DFT results

| crystal | symmetry | system | experiment | method | remark | result |
|---|---|---|---|---|---|---|
| marcasite-type FeSe₂ | Pnnm, #58 | neutral vacancy on the iron sublattice, supercell of 24 atoms | - | optB86b-vdW | doubtful: the moment doesn't fit the electron count, so bands are partly filled on this k-mesh | net spin magnetization integrated over the cell 0.630 μB; largest on-site spin moment 0.176 μB |
| ordered Zn₀.₅Hg₀.₅Se₀.₅Te₀.₅ | R3m, #160 | (112̄0) slab, 8.6 Å thick layer | - | PET-MAD-S 1.6+D3(BJ) (machine-learned potential) | - | specific surface energy 0.27 J/m2 |
| Nb₂CO₂Se | P2₁, #4 | - | - | GGA-PBEsol | - | unit-cell parameter a 5.874 Å; b-axis length 5.103 Å; unit-cell parameter c 6.557 Å; theoretical density 5.651 g/cm3; mean nearest-neighbour distance 2.057 Å; lattice angle β of the conventional cell 112.6 deg |
| ordered CdS₀.₄Se₀.₄Te₀.₂ | I4̄m2, #119 | - | - | r²SCAN+rVV10 | - | average electron effective mass 0.10 m_e |
| HfSiTe | - | iodine substitutional on tellurium in a sheet, biaxial ε∥ = +0.5%, doping level 1 in 8 | - | GGA-PBEsol | - | unit-cell parameter a 3.636 Å; out-of-plane distance between the outermost atoms 6.960 Å; average nearest-neighbor distance at the 4-coordinate dopant site 2.987 Å; relative variation of the area per atom 0.000 % |
| WNbO₄ | P6̄m2, #187 | tantalum substitutional on niobium, 1 out of 4 | - | DFT-LDA | - | density of states within about 0.4 eV of the Fermi energy 0.326 states/eV per atom |
| SbPO4 | P21/m | sheet, 1 layer | - | PBE+D3(BJ) | - | EA 2.31 eV |
| Nb3Te4 | P63/m | (0001) surface, 3.6 Å film | - | PET-OMAD-S (machine-learned potential) | - | specific surface energy 0.63 J/m2 |
| In₂AuNi₂ | P3m1, #156 | (112̄0) slab, 4.3 Å thick layer | - | GGA-PBE | doubtful: it includes the strain energy of another functional's geometry | specific surface energy 1.08 J/m2 |
| CoAl | P4/mmm | neutral Al vacancy, under -0.5% of biaxial strain in the (001) plane, 32-atom cell | - | GGA-PBE | - | average outward relaxation of the first-neighbor shell around the defect -0.009 Å; maximum host-atom displacement 0.042 Å |
| ordered Si₀.₅Ge₀.₂₅Sn₀.₂₅ | P4̄m2, #115 | +2.4% biaxial strain in the (001) plane | - | GGA-PBE | - | computed gap between the highest occupied and lowest unoccupied levels 0.083 eV |
| Y₂O₃ | R3̄c, #167 | - | Y2O3 (Ia-3): band gap 5.7 eV | optB88-vdW | - | computed bandgap energy 4.55 eV |
| O3-type CoNaO₂ | - | (112̄0) slab, 8.7 Å thick layer | - | r²SCAN | - | EA 3.04 eV |
| GaIn₂N₃ | P6₃mc, #186 | oxygen substitutional on nitrogen (next to 1 Ga and 3 In), 1 out of 18 | - | GGA-PBEsol | - | substitution energy E_sub -2.22 eV |
| IrNiSi₂ | Pmn2₁, #31 | (100) slab, 6.9 Å thick layer | - | vdW-DF-cx | - | vacuum work function 5.02 eV |
| NbTa₅N₆ | Cm, #8 | neutral vacancy on the tantalum sublattice (site 1 of 4), 24-atom cell, μi = μi(pure element) | - | PET-OMAD-S (machine-learned potential) | - | E_f 4.37 eV |
| NaAgClBr | R3m | (11-20) surface, 6.1 Å film | - | PET-OMAD-S (machine-learned potential) | - | specific surface energy 0.24 J/m2 |
| In₂Al₂BP₅ | Cm, #8 | - | - | GFN1-xTB (tight binding) | - | volume 21.1 A^3/atom |
| CdO | Imm2, #44 | neutral vacancy on the oxygen sublattice, O-rich chemical potentials, 32 atoms per supercell, biaxial ε∥ = -1% in (110) | - | GGA-PBEsol | - | E_f 2.29 eV |
| WLaB₄ | Cmmm, #65 | - | - | GGA-PBEsol | - | volume 11.3 A^3/atom |
| NiPt₅Si₃ | Amm2, #38 | (010) slab, 22.5 Å thick layer | - | GGA-PBEsol | - | vacuum work function 5.21 eV |
| Al₄CoIr | P4/mmm, #123 | neutral vacancy on the iridium sublattice, 24-atom cell, μi = μi(pure element) | - | DFT-LDA | - | E_f 3.09 eV |
| fergusonite LaNbO4 | C2/c | - | band gap 4.35 eV (monoclinic fergusonite, powder, UV-vis diffuse reflectance) | GGA-PBE | - | computed maximum gap around the Fermi energy 3.659 eV; computed gap between the highest occupied and lowest unoccupied levels 3.659 eV |
| Ta₅Zr₂C₇ | C2/m, #12 | neutral antisite zirconium on the tantalum sublattice (site 3 of 3), supercell of 28 atoms | - | PW91 | - | density of states within about 0.4 eV of the Fermi energy 0.287 states/eV per atom |
| β-BiKS₂ | - | (112̄0) slab, 8.2 Å thick layer | - | r²SCAN+rVV10 | - | EA 2.29 eV |
| CuAu-type BiLi | - | (110) slab, 14.1 Å thick layer | - | r²SCAN | doubtful: it includes the strain energy of another functional's geometry | specific surface energy 0.42 J/m2 |
| ordered W₀.₅Mo₀.₅Si₂ | I4₁/amd, #141 | (001) slab, 3.9 Å thick layer | - | r²SCAN | doubtful: it includes the strain energy of another functional's geometry | specific surface energy 2.54 J/m2 |
| BiSbSeTe₂ | R3m, #160 | atomically thin sheet, 2L | - | HSE06@PBE | doubtful | E_vac − E_VBM 4.93 eV |
| Nb₂CN | P4/mmm, #123 | - | - | GGA-PBEsol | - | density of states within about 0.4 eV of the Fermi energy 0.419 states/eV per atom |
| AsP | - | (112̄0)-oriented film, thickness t ≈ 9 Å | - | r²SCAN | - | EA 4.80 eV |
| chalcopyrite-type CuPN₂ | - | (110) slab, 9.3 Å thick layer | - | PBE+D4 | - | EA 4.07 eV |
| Au₂S₃ | Fdd2, #43 | - | Au2S3 (amorphous): density 8.75 g/cm³ | GGA-PBEsol | - | unit-cell parameter a 11.51 Å; b-axis length 14.19 Å; unit-cell parameter c 4.998 Å; theoretical density 7.976 g/cm3 |